## orthorhombic In2MnTeO8 (Cmmm, #65), (100) face, 9.9 Å film
PBEsol results
magnetic moment: 0.14 Bohr magnetons per atom

## rhombohedral lanthanum cobalt manganite (R-3, #148)
PBEsol results
magnetic moment: 0.60 Bohr magnetons per atom
measured: La2CoMnO6 (P21/c): saturation moment per atom = 0.568 μB (powder, 5 K, vibrating-sample magnetometry at 5 T)

## trigonal Rh-Co compound RhCo (P-3m1, #164), (11-20) face, 7.8 Å film
HSE06 results
magnetic moment: 1.65 Bohr magnetons per atom

## trigonal Ba3MnSb2O6 (P-3m1, #164)
PBEsol results
magnetic moment: 0.36 Bohr magnetons per atom